| Compound | Symmetry | System | measured | Theory | Remark | Result |
|---|---|---|---|---|---|---|
| ZnCdSeTe | I2₁2₁2₁ | - | - | HSE | - | calculated width of the largest electronic gap close to E_F 1.595 eV; calculated E_gap (HOMO-LUMO) 1.595 eV |
| CsRbLi2Br4 | Amm2 | I substituting for Br (site 2 of 3), 1 in 16 | - | HISS | - | calculated width of the largest electronic gap close to E_F 5.812 eV; calculated E_gap (HOMO-LUMO) 5.812 eV |
| SnGe₂SiO₈ | P2/m | germanium-site indium (In_Ge), on 1 of 8 sublattice sites | - | HSE | - | calculated width of the largest electronic gap close to E_F 3.683 eV; calculated E_gap (HOMO-LUMO) 0.000 eV |
| GaIn₄P₂As₃ | P1 | - | - | HSE | - | calculated width of the largest electronic gap close to E_F 0.742 eV; calculated E_gap (HOMO-LUMO) 0.742 eV |
| CaBa₂S₃ | P3̄m1 | barium-site lanthanum (La_Ba), 25% La doping | - | DD-r2SCANH | - | calculated width of the largest electronic gap close to E_F 2.575 eV; calculated E_gap (HOMO-LUMO) 0.000 eV |
| Cd₃Mg₃S₄Te₂ | Cm | neutral sulfur vacancy defect (Vac_S) (site 3 of 4), supercell size: 36 atoms | - | HSE | - | calculated width of the largest electronic gap close to E_F 1.723 eV; calculated E_gap (HOMO-LUMO) 1.723 eV |
| TaMnBa₄O₈ | Cmmm | - | - | HSE | - | calculated width of the largest electronic gap close to E_F 2.572 eV; calculated E_gap (HOMO-LUMO) 2.572 eV; maximum atom-resolved spin moment 3.787 μ_B |
| In3GaSe2S2 | Pm | neutral In-on-Ga antisite (next to 1 In and 3 S), 32-atom cell | - | r2SCANh | - | calculated width of the largest electronic gap close to E_F 1.600 eV; calculated E_gap (HOMO-LUMO) 1.600 eV |
| YNaO₂ | C2/c | - | - | DFT-LDA | - | calculated width of the largest electronic gap close to E_F 4.293 eV; calculated E_gap (HOMO-LUMO) 4.293 eV |
| Cd₃MgS₂Se₂ | R3m | neutral cadmium vacancy defect (Vac_Cd) (next to 4 Se), supercell size: 32 atoms | - | r2SCAN+D4 | - | calculated width of the largest electronic gap close to E_F 1.506 eV; calculated E_gap (HOMO-LUMO) 0.000 eV |
| Ti₆Li₂O₁₃ | C2/m | titanium-site tantalum (Ta_Ti) (site 2 of 3), on 1 of 12 sublattice sites | undoped Ti6Li2O13 (C2/m): band gap 3.52 eV (powder) | HSE | - | calculated width of the largest electronic gap close to E_F 3.387 eV; calculated E_gap (HOMO-LUMO) 1.341 eV; total spin magnetic moment of the cell 1 μ_B; maximum atom-resolved spin moment 0.664 μ_B |
| Cd₂MgS₃ | Cm | neutral sulfur vacancy defect (Vac_S) (site 2 of 6), supercell size: 36 atoms | - | DD-RSH-CAM | - | calculated width of the largest electronic gap close to E_F 3.437 eV; calculated E_gap (HOMO-LUMO) 3.437 eV |
| In4Te2SeS | R3m | Si substituting for In (site 1 of 4), 1 in 16 | - | HSE06+D3(BJ) | - | calculated width of the largest electronic gap close to E_F 0.755 eV; calculated E_gap (HOMO-LUMO) 0.000 eV |
| Sn₄ZrS₁₀ | - | free-standing 2D crystal | - | r²SCAN | - | calculated width of the largest electronic gap close to E_F 1.294 eV; calculated E_gap (HOMO-LUMO) 1.294 eV |
| Al₂RuTi | F4̄3m | - | - | DD-r2SCANH | - | calculated width of the largest electronic gap close to E_F 0.774 eV; calculated E_gap (HOMO-LUMO) 0.774 eV |
| Rb2Zn3O4 | C2/c | - | - | HSE | - | calculated width of the largest electronic gap close to E_F 3.134 eV; calculated E_gap (HOMO-LUMO) 3.134 eV |
| GeBi₂Te₄ | R3̄m | bismuth-site potassium (K_Bi), on 1 of 8 sublattice sites | undoped GeBi2Te4 (R-3m): band gap 0.2 eV | HSE | - | calculated width of the largest electronic gap close to E_F 1.001 eV; calculated E_gap (HOMO-LUMO) 0.000 eV |
| NaN₃ | R3̄m | nitrogen-site phosphorus (P_N) (4-fold site), on 1 of 39 sublattice sites | - | B1WC | - | calculated width of the largest electronic gap close to E_F 4.086 eV; calculated E_gap (HOMO-LUMO) 4.086 eV |
| Mg₂BaSb₂ | I4/mmm | magnesium-site lithium (Li_Mg), on 1 of 18 sublattice sites | - | HSE | - | calculated width of the largest electronic gap close to E_F 0.643 eV; calculated E_gap (HOMO-LUMO) 0.000 eV |
| Ga₇P₄As₂Sb | R3m | gallium-site indium (In_Ga) (site 3 of 7), on 1 of 21 sublattice sites | - | CAM-B3LYP | - | calculated width of the largest electronic gap close to E_F 3.062 eV; calculated E_gap (HOMO-LUMO) 3.062 eV |
| GaSn₂CuO₄ | C2/m | oxygen-site nitrogen (N_O) (next to 1 Ga and 3 Sn), on 1 of 16 sublattice sites | - | GGA-PBEsol | - | calculated width of the largest electronic gap close to E_F 0.692 eV; calculated E_gap (HOMO-LUMO) 0.000 eV |
| Sr₃SSe₂ | Immm | - | - | B3LYP | - | calculated width of the largest electronic gap close to E_F 3.639 eV; calculated E_gap (HOMO-LUMO) 3.639 eV |
| Pb₂SSe | Cm | - | PbS0.5Se0.5 (alloy, Fm-3m): band gap 0.33 eV (300 K) | DFT-LDA | - | calculated width of the largest electronic gap close to E_F 0.400 eV; calculated E_gap (HOMO-LUMO) 0.400 eV |
| W₂Ba₃O₉ | R3̄c | - | - | RS-DDH | - | calculated width of the largest electronic gap close to E_F 5.970 eV; calculated E_gap (HOMO-LUMO) 5.970 eV |
| M-type TaLuO₄ | C2/c | - | - | MVS | - | calculated width of the largest electronic gap close to E_F 4.870 eV; calculated E_gap (HOMO-LUMO) 4.870 eV |
| scheelite-type WBaO₄ | - | - | - | HISS | - | calculated width of the largest electronic gap close to E_F 7.281 eV; calculated E_gap (HOMO-LUMO) 7.281 eV |
| Al₂NP | R3m | phosphorus-site oxygen (O_P), on 1 of 7 sublattice sites | - | HSE06+D3(BJ) | - | calculated width of the largest electronic gap close to E_F 0.874 eV; calculated E_gap (HOMO-LUMO) 0.000 eV |
| pyrochlore In₂Si₂O₇ | - | silicon-site platinum (Pt_Si), on 1 of 8 sublattice sites | - | GGA-PBEsol | - | calculated width of the largest electronic gap close to E_F 1.768 eV; calculated E_gap (HOMO-LUMO) 1.768 eV |
| tausonite (TiSrO₃) | - | titanium-site silicon (Si_Ti), on 1 of 8 sublattice sites | undoped TiSrO3 (Pm-3m): band gap 3.2 eV (powder, photoelectrochemical photocurrent spectrum) | HSE | - | calculated width of the largest electronic gap close to E_F 3.287 eV; calculated E_gap (HOMO-LUMO) 3.287 eV |
| wurtz-stannite SnCdAg₂S₄ | - | tin-site tantalum (Ta_Sn), on 1 of 4 sublattice sites | - | r²SCAN | - | calculated width of the largest electronic gap close to E_F 1.073 eV; calculated E_gap (HOMO-LUMO) 0.000 eV |
| ZrP₂O₆F₂ | P3̄ | neutral phosphorus vacancy defect (Vac_P), supercell size: 33 atoms | - | rev-vdW-DF2 | doubtful | calculated width of the largest electronic gap close to E_F 2.130 eV |
| VCuMgO₄ | Cmcm | - | - | r2SCAN-L | - | calculated width of the largest electronic gap close to E_F 1.353 eV; calculated E_gap (HOMO-LUMO) 1.353 eV |